Simulation summary

Sc3SbTe3 [I4132], temperature: 1200 / PET-MAD / difference between the largest and the smallest expansion along the cell's axes, from 300 K to 1200 K, in dynamics under a universal potential: 0.0 10⁻⁶/K
tetragonal perovskite BaTiO₃ / DFT-r2SCAN / volume: 13.0 Å³ per atom; vs experimental value: volume = 12.85 Å³/atom (diffraction)
Tl4In2Cr3HfTi2Se16 [P-1] / DFT-r2SCAN / volume: 27.4 Å³ per atom
Zr₂TiSi₂ [P4/mbm, tetragonal] / DFT-r2SCAN / largest atomic moment: 0.78 μB / magnetisation: 0.00 T / size of the spin polarisation at Fermi level: 0.00 % / lead of parallel spins over the best other order: -31 meV per magnetic atom
Na₂PdPtIn [Imm2, orthorhombic] / r2SCAN+rVV10 / shear modulus: 22 GPa / Young's modulus: 59 GPa
β-Bi₂O₃ / r2SCANh / magnetic moment: 0.00 μB per atom
Sc3Ta3Ru8Sn2 [Pm-3m], (111) surface / r2SCAN+rVV10 / surface energy: 2.85 J/m²
TiV5W3Ag [P4/nmm] / DFT-PBEsol / volume: 14.4 Å³ per atom
Cd4TeS3 [R3m], (11-20) surface / r2SCAN+rVV10 / ionization energy: 5.69 eV
(100) CdZn(NH₂)F₃ surface [Pmn2₁, orthorhombic] / DFT-r2SCAN / ionization energy: 6.45 eV
wurtzite CdSe [P63mc] / DFT-HSE06 / calculated least direct gap: 1.58 eV; vs experimental value: band gap = 1.74 eV (α, 298 K)
TaGaAs [C2/m, monoclinic] / DFT-r2SCAN / magnetic moment: 0.00 μB per atom
(011) MgCdAs₄ surface [P222₁, orthorhombic] / DFT-r2SCAN / surface energy: 0.59 J/m²
LiPr₂TaO₆ [P2₁/c, monoclinic] / DFT-r2SCAN / shear modulus: 59 GPa / Young's modulus: 151 GPa
Fe₃GaB [R3̄m, rhombohedral] / DFT-r2SCAN / formation energy: 0.04 eV per atom
epsilon-Co₃N / DFT-r2SCAN / bulk modulus: 203 GPa
(0001) CaNi₅ surface [P6/mmm, hexagonal], sites: 1 / RPA, on RPBE's structures / adsorption energy of H in the RPA: -0.71 eV / adsorption energy of S in the RPA: -2.60 eV / adsorption energy of H less that of S in the RPA: 1.90 eV
Mg₁₂TcAs₅N₁₈ [Cm, monoclinic] / r2SCANh / formation energy: -0.65 eV per atom
Nb₂Mn₂Co₄Sb₃As [C2, monoclinic] / DFT-r2SCAN / largest atomic moment: 3.91 μB / magnetisation: 0.47 T / size of the spin polarisation at Fermi level: 100 % / lead of parallel spins over the best other order: 57.1 meV per magnetic atom
NiAlBO₄ [Pnma, orthorhombic] / r2SCAN+U / magnetic moment: 0.00 μB per atom
(0001) Ta₂PtS₆ surface [P3̄m1, trigonal] / RPBE / adsorption energy of C by RPBE: 4.87 eV
(102) Ba₁₀Au₃I₁₇ surface [P2₁/m, monoclinic] / r2SCAN+rVV10 / surface energy: 0.34 J/m²
La5Y3O12 [P3m1] / DFT-HSE06 / magnetic moment: 0.00 μB per atom
(100) Ge₂TeSe surface [C2/m, monoclinic] / r2SCAN+rVV10 / surface energy: 0.15 J/m²
In2AsSe [P-3m1] / r2SCAN+rVV10 / formation energy: -0.47 eV per atom
(110) ScRhTe surface [F4̄3m, cubic], sites: 1 / the study of adsorption in the RPA (on RPBE's orbitals and r2SCAN+rVV10's structures) / adsorption energy of H in the RPA: -0.26 eV
BaY₅Sb₂Te₄ [P4/mmm, tetragonal] / DFT-r2SCAN / formation energy: -1.53 eV per atom
Ba₂GaSbO₆ [Fm3̄m, cubic] / DFT-r2SCAN / bulk modulus: 159 GPa
Pt₄Zn₁₁Al [I4/mmm, tetragonal] / DFT-PBEsol / magnetic moment: 0.00 μB per atom
LiSc₂Te₄ [R3̄m, rhombohedral] / DFT-r2SCAN / magnetic moment: 0.00 μB per atom
CaMgTiO₄ [Pnma, orthorhombic] / DFT-HSE06 / calculated band gap: 6.24 eV
(001) K₂Ge₂SiO₇ surface [P2₁, monoclinic] / r2SCAN+rVV10 / ionization energy: 3.98 eV